Simulation summary

- SrO in P4/nmm: DFT-r2SCAN cell volume per atom 16.7 A^3/atom [experimental value: SrO (Fm-3m): volume 14.99 Å³/atom (diffraction)]
- Cs2K3Ti2F13 in Cm: DFT-r2SCAN cell volume per atom 19.4 A^3/atom
- Mn3TiN3 in P4/mmm: DFT-r2SCAN cell volume per atom 10.2 A^3/atom
- Ba2SrCa2(BO3)3Cl in C2, without spin polarization: DFT-r2SCAN cell volume per atom 14.9 A^3/atom